BaZr2P2 (I4/mmm) by the learned potential PET-MAD, at its own relaxed structure and not DFT's => equilibrium volume predicted by a machine-learned interatomic potential 25.19 Å³/atom, MLFF-predicted E_form after MLFF relaxation -1.204 eV atom⁻¹, ML-potential decomposition energy (negative if stable, all structures relaxed with the same potential) 152 meV atom⁻¹
barium nickel arsenide (Ba₂NiAs₂) (Pnma, No. 62) by the learned potential PET-OMATPES, at its own relaxed structure and not DFT's => equilibrium volume predicted by a machine-learned interatomic potential 29.47 Å³/atom, MLFF-predicted E_form after MLFF relaxation -1.035 eV atom⁻¹, ML-potential decomposition energy (negative if stable, all structures relaxed with the same potential) 79 meV atom⁻¹
molybdenum silicide (Mo₁₃Si₉) (P1, No. 1) by the learned potential PET-MAD, at its own relaxed structure and not DFT's => equilibrium volume predicted by a machine-learned interatomic potential 14.52 Å³/atom, MLFF-predicted E_form after MLFF relaxation -0.252 eV atom⁻¹, ML-potential decomposition energy (negative if stable, all structures relaxed with the same potential) 157 meV atom⁻¹
magnesium tantalum nitride (Mg₄TaN₄) (I-4, No. 82) by the learned potential PET-MAD, at its own relaxed structure and not DFT's => equilibrium volume predicted by a machine-learned interatomic potential 14.94 Å³/atom, MLFF-predicted E_form after MLFF relaxation -0.953 eV atom⁻¹, ML-potential decomposition energy (negative if stable, all structures relaxed with the same potential) 196 meV atom⁻¹
zinc aluminate (R-3, No. 148) by the learned potential PET-MAD, at its own relaxed structure and not DFT's => equilibrium volume predicted by a machine-learned interatomic potential 12.11 Å³/atom, MLFF-predicted E_form after MLFF relaxation -2.831 eV atom⁻¹, ML-potential decomposition energy (negative if stable, all structures relaxed with the same potential) 73 meV atom⁻¹ [observed: ZnAl2O4 (Fd-3m): volume = 9.44 Å³/atom (diffraction); ZnAl2O4 (cubic, Fd-3m): formation enthalpy = -2067 kJ/mol]
La₂SbO₅ (P1, No. 1) by the learned potential PET-MAD, at its own relaxed structure and not DFT's => equilibrium volume predicted by a machine-learned interatomic potential 15.57 Å³/atom, MLFF-predicted E_form after MLFF relaxation -2.836 eV atom⁻¹, ML-potential decomposition energy (negative if stable, all structures relaxed with the same potential) 159 meV atom⁻¹
tantalum platinum telluride (Ta₂Pt₃Te₂) (P2₁/m, No. 11) by the learned potential PET-MAD, at its own relaxed structure and not DFT's => equilibrium volume predicted by a machine-learned interatomic potential 20.97 Å³/atom, MLFF-predicted E_form after MLFF relaxation -0.502 eV atom⁻¹, ML-potential decomposition energy (negative if stable, all structures relaxed with the same potential) 139 meV atom⁻¹
silver rhodium hafnium oxide (Ag₂RhHfO₅) (P2₁/c, No. 14) by the learned potential PET-MAD, at its own relaxed structure and not DFT's => equilibrium volume predicted by a machine-learned interatomic potential 12.16 Å³/atom, MLFF-predicted E_form after MLFF relaxation -1.532 eV atom⁻¹, ML-potential decomposition energy (negative if stable, all structures relaxed with the same potential) 104 meV atom⁻¹